According to PET-OMat-S (machine-learned potential), ordered AlP0.6As0.4 (space group I-4m2) has an average volume per atom of 22 Å3/atom. According to DFT-HSE06, ordered Cd0.5Hg0.5O (space group P63/mmc) has a formation energy per atom of -0.7 eV per atom. At the PET-OMat-S (machine-learned potential) level, NiS2 (space group Pnnm) (on the lattice of NiSe2) (remark: without LO-TO splitting) shows a highest Γ-point phonon frequency of 378 cm-1. Experiment gives unstrained NiS2 (Pa-3) a highest zone-centre phonon of 490 cm⁻¹ (Raman). According to PET-OMat-S (machine-learned potential), V2WTa2C5 (space group P3m1) has a VRH shear modulus G of 152.1 GPa, a Young's modulus E in the Hill approximation of 391.3 GPa, an elastic stiffness c11 of 520.5 GPa, an elastic stiffness c12 of 173.9 GPa, an elastic stiffness c13 of 168.3 GPa and an elastic stiffness c33 of 702.9 GPa. At the DFT-PBEsol level, La3InCu4O8 (space group R-3m) shows a θD from elastic constants of 287.4 K. At the SevenNet-l3i5 (machine-learned potential) level, Zn4Mg3Te7 (space group R3m) shows a formation energy per atom of -0.6 eV per atom. At the DD-PBE0 level, CdBr3 (space group C2) shows a calculated direct band gap of 4.554 eV. According to HSE06+D3, orthorhombic Sb2Se3 (space group Pnma) (under biaxial strain of -1% in the (100) plane) (remark: without LO-TO splitting) has a highest Γ-point phonon frequency of 242 cm-1. When Sb2Se3 (Pnma) is measured, the highest zone-centre phonon is 213 cm⁻¹ (at 300 K, by Raman spectroscopy, on a single crystal).